According to PBE, low-temperature Mn4Al11 (+3.6% (100) biaxial strain, out-of-plane dimension fixed) (remark: doubtful) has a largest spin moment on one atom of 1.945 μB, an energy relative to the unstrained cell of 28.62 meV/atom and a mean in-plane stress, positive in tension of 7.740 GPa.
According to PBE+U, Cs2MnCo2O4 (cesium manganese cobalt oxide) in Cc has a largest spin moment on one atom of 4.520 μB.
According to PBE, Hf6V7Ni intermetallic in P6_3/mmc has a largest spin moment on one atom of 0.000 μB.
At the r2SCAN level, cesium manganese triiodide (CsMnI3) in P6_3/mmc ((0001) in-plane biaxial strain of +2%) shows a largest spin moment on one atom of 4.465 μB, an energy relative to the unstrained cell of 2.785 meV/atom and a mean in-plane stress, positive in tension of 0.514 GPa. Measurements on unstrained CsMnI3 (P63/mmc) find an ordered moment of 3.7 μB (powder, for Mn, neutron diffraction).
At the revTPSS level, AuCrO2 in C2/m shows a largest spin moment on one atom of 2.717 μB.
According to r2SCAN, GeMn3CoO7 in P63 has a largest spin moment on one atom of 4.350 μB.
At the PBE level, layered perovskite SRO214 in I4/mmm ((100) in-plane biaxial strain of +1%) (remark: doubtful) shows a largest spin moment on one atom of 0.104 μB.
According to rSCAN, La2FeScO6 (lanthanum iron scandium oxide) in R-3 has a largest spin moment on one atom of 4.092 μB.
According to PBEsol, VNbAs2Cl2 in P2/m ((010) in-plane biaxial strain of +3%) has a largest spin moment on one atom of 1.483 μB, an energy relative to the unstrained cell of 10.60 meV/atom and a mean in-plane stress, positive in tension of 2.729 GPa.
At the PBE+U level, Eu2Mo3Re intermetallic in P6_3/mmc shows a largest spin moment on one atom of 6.670 μB.
According to PBE+U, Li2CrMnO4 (lithium chromium manganese oxide) in C2/c has a largest spin moment on one atom of 3.840 μB.
According to PBE+U, Sr6V5O15 (strontium vanadium oxide) in P1 has a largest spin moment on one atom of 1.640 μB.
At the PBE+U level, EuAg2Te2 (europium silver telluride) in Pnma shows a largest spin moment on one atom of 6.750 μB.
According to HSE06, Ba2OsAlO6 (barium osmium aluminum oxide) in Fm-3m (remark: not the ground state) has a largest spin moment on one atom of 2.084 μB.
According to PBEsol, corundum-type chromium sesquioxide (uniaxially strained by +0.75% along [11-20]) has a largest spin moment on one atom of 2.116 μB, an energy relative to the unstrained cell of 0.304 meV/atom and a uniaxial stress, positive in tension of 1.449 GPa. As measured, unstrained Cr2O3 (R-3c) has an ordered moment of 2.8 μB (for Cr, 4.2 K).
At the r2SCAN level, R-phase bismuth iron oxide (under 3 GPa) shows a largest spin moment on one atom of 3.961 μB. Experiment gives BiFeO3 (R3c) an ordered moment of 3.9 μB (for Fe, give or take 0.2, including the spin that spreads onto neighbouring oxygen, at 5 K, by inelastic neutron scattering, on a single crystal).